Compound  Symmetry  System  Theory  Result  experimental value
tetragonal CaWO4  I41/a, tetragonal  -  r2SCAN  lattice constant a 5.259 Å; lattice constant c 11.36 Å  a = 5.24, c = 11.38 Å (scheelite)
Ti2AlC MAX phase  -  -  r2SCAN  lattice constant a 3.056 Å; lattice constant c 13.73 Å; density 4.029 g/cm³; mean distance to the nearest neighbour 2.300 Å; mean distance from C to its 6 nearest neighbours 2.105 Å  a = 3.04, c = 13.6 Å (MAX phase), density 4.11 g/cm³ (theoretical density from lattice parameters)
monoclinic Ti3TaAl4  C2/m, monoclinic  -  r2SCAN  lattice constant a 9.912 Å; lattice constant b 5.623 Å; lattice constant c 4.958 Å  -
trigonal NbW3Se6Te2  P3m1, trigonal  Bi replacing Te (Bi_Te) (site 1 of 2), site fraction 1/6  r2SCAN+rVV10  lattice constant a 3.394 Å; lattice constant c 26.69 Å; mean distance from the doped site to its 3 nearest neighbours 2.888 Å; change in volume per atom 0.132 %  -
TiPd2Sb  P4/mmm  Ge substituting for Sb, 1 in 8  r2SCAN  lattice constant a 4.004 Å; lattice constant c 4.110 Å; mean distance from the doped site to its 12 nearest neighbours 2.801 Å; change in volume per atom -1.105 %  -
rhombohedral Sc2Pd4ZnIn  R-3m, rhombohedral  -  r2SCAN  lattice constant a 4.540 Å; lattice constant c 22.32 Å  -
cubic Li9NS3  Pm-3m, cubic  Cd replacing Li (Cd_Li) (8-fold site), site fraction 1/36  r2SCAN  lattice constant a 5.545 Å; mean distance from the doped site to its nearest neighbour 2.264 Å; change in volume per atom 3.377 %  -
orthorhombic HfFeB4  Cmmm, orthorhombic  S replacing B (S_B) (site 2 of 3), site fraction 1/16  r2SCAN  lattice constant a 7.206 Å; lattice constant b 9.074 Å; lattice constant c 3.258 Å; mean distance from the doped site to its 3 nearest neighbours 1.877 Å; change in volume per atom 3.775 %  -
tetragonal InPO4  I41/amd, tetragonal  Si replacing In (Si_In), site fraction 1/8  r2SCAN  lattice constant a 6.616 Å; lattice constant c 5.990 Å; mean distance from the doped site to its 8 nearest neighbours 2.086 Å; change in volume per atom -0.714 %  -
rhombohedral In3Ga3AlP7  R3m, rhombohedral  -  r2SCAN  lattice constant a 3.992 Å; lattice constant c 68.75 Å  -
orthorhombic Li2SnO3  Cmc21, orthorhombic  -  PBEsol  lattice constant a 10.05 Å; lattice constant b 5.601 Å; lattice constant c 5.088 Å; density 4.186 g/cm³; mean distance to the nearest neighbour 1.943 Å; mean distance from O to its 4 nearest neighbours 1.986 Å  Li2SnO3 (β, C2/c): density 4.98 g/cm³ (single crystal, X-ray density, X-ray diffraction)
cubic Rb2LiFeF6  Fm-3m, cubic  -  r2SCAN  lattice constant a 8.176 Å  a = 8.244 Å (cubic elpasolite, high-pressure form)
orthorhombic NbPdSi  Pnma, orthorhombic  Li replacing Si (Li_Si), 25% Li doping  r2SCAN  lattice constant a 6.461 Å; lattice constant b 3.717 Å; lattice constant c 7.448 Å; mean distance from the doped site to its 9 nearest neighbours 2.585 Å; change in volume per atom -1.024 %  -
B8 AlAs  -  Na replacing Al (Na_Al), 4.17% Na doping  r2SCAN  lattice constant a 3.770 Å; lattice constant c 5.936 Å; mean distance from the doped site to its 6 nearest neighbours 2.781 Å; change in volume per atom 1.013 %  -
BeCu2SnTe4  I-4  -  r2SCAN  lattice constant a 6.027 Å; lattice constant c 11.93 Å  -
MoRu3Si2  -  (110)-oriented slab, ~8 Å thick, indexed on the ordered crystal's axes  PBEsol  lattice constant a 4.052 Å; lattice constant b 9.467 Å; mean distance to the nearest neighbour 2.474 Å; height between the outermost atoms 6.317 Å  -
CaZnPH  Cmc21  -  r2SCAN  lattice constant a 4.003 Å; lattice constant b 6.930 Å; lattice constant c 9.599 Å; density 3.428 g/cm³; mean distance to the nearest neighbour 2.045 Å; mean distance from P to its 3 nearest neighbours 2.401 Å  -
rhombohedral GaGeSb  R-3m, rhombohedral  -  r2SCAN  lattice constant a 4.222 Å; lattice constant c 31.40 Å  -
tetragonal Ti2PdIn  P4/mmm, tetragonal  Co replacing Pd (Co_Pd), site fraction 1/8  r2SCAN  lattice constant a 4.006 Å; lattice constant c 4.252 Å; mean distance from the doped site to its 12 nearest neighbours 2.825 Å; change in volume per atom 0.426 %  -
tetragonal ZrAuAl2  P4/mmm, tetragonal  -  r2SCAN  lattice constant a 4.181 Å; lattice constant c 3.979 Å  -
L12 TaRh3  -  -  PBEsol  lattice constant a 3.846 Å  a = 3.86 Å
monoclinic InGaAl4Sb6  Pm, monoclinic  Tl replacing In (Tl_In), site fraction 1/4  r2SCAN  lattice constant a 7.642 Å; lattice constant b 4.406 Å; lattice constant c 10.80 Å; mean distance from the doped site to its 4 nearest neighbours 2.834 Å; change in volume per atom 0.210 %  -
tetragonal Bi2O2ClBr  P4mm, tetragonal  Pb replacing Bi (Pb_Bi) (site 2 of 2), site fraction 1/8  r2SCAN+D3(BJ)  lattice constant a 3.902 Å; lattice constant c 7.818 Å; mean distance from the doped site to its 4 nearest neighbours 2.387 Å; change in volume per atom 0.526 %  -
orthorhombic ScNiZn4  Pmma, orthorhombic  -  r2SCAN  lattice constant a 7.067 Å; lattice constant b 3.948 Å; lattice constant c 6.450 Å  -